Simulation summary

PBEsol gives YMg2Si2 in C2/m a D(E) averaged from about 0.2 eV below to about 0.2 eV above EF of 0.400 states/eV per atom, a direction-averaged Drude plasma frequency of 4.887 eV and a ρ0λ averaged over transport directions of 14.89 10⁻¹⁶ Ω m². r2SCAN predicts that Ru2Ge in P-62m has a D(E) averaged from about 0.2 eV below to about 0.2 eV above EF of 0.751 states/eV per atom. PBEsol predicts that Nb4Cr in R-3m has a D(E) averaged from about 0.2 eV below to about 0.2 eV above EF of 1.164 states/eV per atom, a Hill-averaged shear modulus GH of 26.32 GPa, a Hill Young's modulus EH of 75.52 GPa, a C11 of 226.7 GPa, a C12 of 179.1 GPa and a C13 of 179.2 GPa. r2SCAN gives HfTaN in Cmmm, orthorhombic a D(E) averaged from about 0.2 eV below to about 0.2 eV above EF of 0.472 states/eV per atom, a direction-averaged Drude plasma frequency of 4.781 eV and a ρ0λ averaged over transport directions of 11.59 10⁻¹⁶ Ω m². OFR2 gives HgGa4P4Te in R3m a D(E) averaged from about 0.2 eV below to about 0.2 eV above EF of 0.056 states/eV per atom. AM05 predicts that CaB2C2 in Pnnm has a D(E) averaged from about 0.2 eV below to about 0.2 eV above EF of 0.072 states/eV per atom. HSE06 gives CsCl-type PdIn (uniaxial [110] strain of +1.6%, laterally clamped) a D(E) averaged from about 0.2 eV below to about 0.2 eV above EF of 0.268 states/eV per atom, a ⟨vF⟩ of 12.86 10⁵ m/s, an E(ε) − E(0) of 2.886 meV/atom and a uniaxial stress (+ tensile, − compressive) of 3.130 GPa. PBEsol gives W3V in Cmcm, orthorhombic (with the lattice vectors of Nb3V) a D(E) averaged from about 0.2 eV below to about 0.2 eV above EF of 0.430 states/eV per atom. WC gives Ag3ZnAl6 in P-3m1, trigonal (remark: doubtful) a D(E) averaged from about 0.2 eV below to about 0.2 eV above EF of 0.301 states/eV per atom. WC gives La3Cu in P4/mmm, tetragonal a D(E) averaged from about 0.2 eV below to about 0.2 eV above EF of 1.463 states/eV per atom and a ⟨vF⟩ of 3.062 10⁵ m/s. LDA gives TaRhPdAg in Pmmm a D(E) averaged from about 0.2 eV below to about 0.2 eV above EF of 1.116 states/eV per atom and a ⟨vF⟩ of 2.665 10⁵ m/s. LDA gives Ta3TiCN3 in P4mm, tetragonal a D(E) averaged from about 0.2 eV below to about 0.2 eV above EF of 0.397 states/eV per atom. PBEsol predicts that Ta4CN3 in P2/m, monoclinic has a D(E) averaged from about 0.2 eV below to about 0.2 eV above EF of 0.290 states/eV per atom, a Hill-averaged shear modulus GH of 214.6 GPa, a Hill Young's modulus EH of 536.1 GPa, a νH of 0.249, a speed of sound (longitudinal, polycrystalline) of 6.475 km/s and a transverse elastic wave velocity in the polycrystal of 3.742 km/s. HSE12+SOC gives VMn2 in I4/mmm, tetragonal a D(E) averaged from about 0.2 eV below to about 0.2 eV above EF of 0.517 states/eV per atom and a ⟨vF⟩ of 4.608 10⁵ m/s. PBEsol predicts that MoTi3N4 in Pmmm, orthorhombic has a D(E) averaged from about 0.2 eV below to about 0.2 eV above EF of 0.497 states/eV per atom, a Hill-averaged shear modulus GH of 160.6 GPa, a Hill Young's modulus EH of 412.4 GPa, a νH of 0.284, a speed of sound (longitudinal, polycrystalline) of 9.038 km/s and a transverse elastic wave velocity in the polycrystal of 4.965 km/s. HISS predicts that MgYCu2 in Fm-3m has a D(E) averaged from about 0.2 eV below to about 0.2 eV above EF of 0.685 states/eV per atom, a ⟨vF⟩ of 5.646 10⁵ m/s, a Hill-averaged shear modulus GH of 14.69 GPa, a Hill Young's modulus EH of 41.10 GPa, a C11 of 95.75 GPa and a C12 of 53.71 GPa. PBEsol gives ZrTaHf2 in Fm-3m, cubic a D(E) averaged from about 0.2 eV below to about 0.2 eV above EF of 1.743 states/eV per atom, a ⟨vF⟩ of 3.796 10⁵ m/s, a direction-averaged Drude plasma frequency of 6.643 eV and a ρ0λ averaged over transport directions of 5.091 10⁻¹⁶ Ω m². MS1 gives MgPtPd2 in P4/mmm a D(E) averaged from about 0.2 eV below to about 0.2 eV above EF of 0.947 states/eV per atom and a ⟨vF⟩ of 3.976 10⁵ m/s. SCAN predicts that TiW2Al2 in P4/mbm, tetragonal has a D(E) averaged from about 0.2 eV below to about 0.2 eV above EF of 0.318 states/eV per atom. HSEsol gives SnAg4In3 in P-6m2, hexagonal (remark: doubtful) a D(E) averaged from about 0.2 eV below to about 0.2 eV above EF of 0.335 states/eV per atom. As measured, unstrained Mn2AlB2 (Cmmm) has an ordered moment of 0.71 μB (for Mn, at 1.6 K, by neutron diffraction). HSE06 gives manganese aluminum boride MAB phase (uniaxially strained by -2% along [100]) a D(E) averaged from about 0.2 eV below to about 0.2 eV above EF of 0.119 states/eV per atom, a spin polarisation near the Fermi level of 99.36 %, a max. atomic spin moment ms of 0.620 μB, an E(ε) − E(0) of 5.255 meV/atom and a uniaxial stress (+ tensile, − compressive) of -9.270 GPa. Measurements on unstrained Sr2Mn3As2O2 (I4/mmm) find an ordered moment of 3.5 μB (for Mn, 4 K, neutron powder diffraction). vdW-DF predicts that Sr2Mn3As2O2 in I-4m2, tetragonal (with the lattice vectors of Ba2Mn3As2O2) has a D(E) averaged from about 0.2 eV below to about 0.2 eV above EF of 0.379 states/eV per atom, a spin polarisation near the Fermi level of -39.73 % and a max. atomic spin moment ms of 4.169 μB. r2SCAN+rVV10 gives BaPdSbO6 in P312, trigonal a D(E) averaged from about 0.2 eV below to about 0.2 eV above EF of 0.780 states/eV per atom. HISS+SOC gives Ba3In2Zn in P4/mmm, tetragonal (with the lattice vectors of Ba3Mg2Zn) a D(E) averaged from about 0.2 eV below to about 0.2 eV above EF of 0.704 states/eV per atom.